Simulation summary

Crystal; Space group; Case; Method; Remark; Result; measured
ZrIrAuZn; I-4m2; -; r2SCAN; -; "density 13.81 g/cm³; mean distance to the nearest neighbour 2.834 Å; lattice constant a 4.090 Å; lattice constant c 7.848 Å; mean distance from the Au site to its 12 nearest neighbours 2.853 Å"; -
InAl₄PAs₄; R3m; (0001) in-plane biaxial strain of +1%; r2SCAN; without LO-TO splitting; highest zone-center phonon frequency 435 cm⁻¹; -
chalcopyrite ZnGeP₂; I-42d; (110)-plane biaxial strain: +1%, cell clamped out of plane; HSEsol+SOC; without LO-TO splitting; highest zone-center phonon frequency 400 cm⁻¹; unstrained ZnGeP2 (I-42d): highest zone-centre phonon = 399 cm⁻¹ (optical phonon spectroscopy)
ZrIrZnIn; F-43m; +2% uniaxial strain along [110]; PBEsol; without LO-TO splitting; highest zone-center phonon frequency 201 cm⁻¹; -